Calculated properties

compound & space group & system & functional & remark & ionization potential [eV] & lab value \\
\hline
AuInTe2 & R3m, No. 160 & (11-20) facet, 9.3 Å thin film & BLYP & - & 4.81 & - \\
alpha-cristobalite SiO2 & P43212 & (001) surface, 8.8 Å film & DFT (LDA) & - & 8.33 & SiO2 (amorphous): ionisation energy 9.4 eV \\
MoSSe & P-3m1 & sheet, 1 layer & vdW-DF-cx & doubtful & 6.05 & - \\
In3GaSe4 & Pm & sheet, 2 layers & optB88-vdW & doubtful & 5.83 & - \\
CdZn2S2Se & Imm2 & (100) surface, 8.0 Å film & PBE+D4 & - & 5.86 & - \\
SSeZn2 & Pmn2_1, No. 31 & (100) facet, 5.8 Å thin film & DFT-PBE & - & 6.11 & - \\
HfSSe & P3m1, No. 156 & 2D slab, 1-layer & PBE+rVV10L & - & 5.75 & - \\
O4SiSn & P-42_1m, No. 113 & (100) facet, 9.1 Å thin film & PBE+D3 & - & 7.47 & - \\
c-boron nitride & - & (110) facet, 7.7 Å thin film & DFT-PBEsol & - & 6.59 & - \\
HZO & Cmmm, No. 65 & (100) facet, 10.4 Å thin film & DFT-PBE & - & 6.92 & - \\
iridium oxide & Pa-3, No. 205 & (110) facet, 3.4 Å thin film & DFT-r2SCAN & - & 5.06 & - \\
rhombohedral bismuth selenide & R-3m, No. 166 & 2D slab, 2-layer slab & PBEsol+D3 & - & 5.44 & - \\
AlAsGa2P2 & Cm, No. 8 & (010) facet, 5.9 Å thin film & revPBE+D3(BJ) & - & 5.14 & - \\
vacancy-ordered double perovskite cesium hexachlorostannate & Fm-3m, No. 225 & (111) facet, 12.4 Å thin film & HSE06@PBE & - & 7.88 & - \\
MgO & Fm-3m & (001) surface, 8.5 Å film & DFT-HSE06 & - & 6.37 & MgO (Fm-3m): ionisation energy 6.7 eV (MIES) \\
monoclinic strontium zinc tungstate & - & (010) facet, 11.4 Å thin film & DFT-PBEsol & - & 5.42 & - \\
perovskite barium zirconium sulfide & Pnma, No. 62 & (100) facet, 10.6 Å thin film & HSE06@PBE & - & 6.42 & - \\
HfSn2S6 & R-3 & sheet, 2 layers & r2SCAN+rVV10 & - & 7.15 & - \\
3R-WS2 & R3m & sheet, 1 layer & r2SCAN+rVV10 & - & 5.89 & WS2 (R3m): ionisation energy 5.74 eV (film, 1 layer) \\
monoclinic HfO2 & P21/c & (001) surface, 5.3 Å film & HSE06+D3(BJ) & - & 8.10 & - \\
N2PbSi & P3m1, No. 156 & 2D slab, 1-layer & SCAN & doubtful & 6.21 & - \\
In6SSe5 & Cm, No. 8 & 2D slab, 1-layer & PBE+D3 & doubtful & 6.14 & - \\
AlInO3 & Cc, No. 9 & (010) facet, 12.3 Å thin film & PBE+D3 & - & 6.45 & - \\
GaVC2 & P63mc & (11-20) surface, 8.2 Å film & DFT (LDA) & - & 4.75 & - \\